First-principles data

crystal  space group  functional  result  experimental value
ScNbO4 (scandium niobate)  F-43m  r²SCAN+D3(BJ)-ATM  calculated direct band gap 4.944 eV  ScNbO4 (P2/c): optical gap = 4.8 eV (from a fit with excitons, not a Tauc plot, at room temperature, by diffuse reflectance, on a powder)
stannite-type silver zinc tin sulfide  -  TM  atomic volume 22.5 Å³ per atom  -